Simulation summary

## NiPdZnGa in P4mm, #99
r²SCAN results
nearest neighbours (Ni–Ga): 2.46 Å
nearest neighbours (Ni–Zn): 2.52 Å
nearest neighbours (Pd–Ga): 2.63 Å

## MnPt$_{12}$Sn$_3$ in P4/mmm, #123
r²SCAN results
states at the Fermi level: 0.50 per eV per atom

## ThWO$_4$(TeO$_3$) in P2$_1$/c, #14
r²SCAN results
volume: 13.6 Å³ per atom
observed: volume = 13.47 Å³/atom (293 K, diffraction)

## Dy$_2$Ni$_2$In in Cmmm, #65
r²SCAN results
shear modulus: 39.5 GPa
Young's modulus: 103 GPa
Poisson ratio: 0.30
density: 9.24 g/cm³
hydrostatic bulk modulus: 85.5 GPa
universal anisotropy index: 0.83

## Ba$_3$CuRu$_2$O$_9$ in C2/m, #12
r²SCAN results
bulk over shear modulus: 1.97
longitudinal sound speed: 5.85 km/s
transverse sound speed: 3.22 km/s
mean sound speed: 3.58 km/s
Debye temperature: 453 K
minimum lattice thermal conductivity: 1.2 W/(m K)

## K$_2$MgPuS$_4$ in P2/m, #10
r²SCAN results
magnetic moment: 0.50 μB per atom

## YPtCuAl$_2$ in I4mm, #107
r²SCAN results
interband ε2 (0.5 eV): 89
interband ε2 (0.75 eV): 53
interband ε2 (1 eV): 36
interband ε2 (1.25 eV): 29
interband ε2 (1.5 eV): 19
interband ε2 (2 eV): 11

## U$_3$TiGe$_5$ in P6$_3$/mcm, #193
r²SCAN results
volume: 20.3 Å³ per atom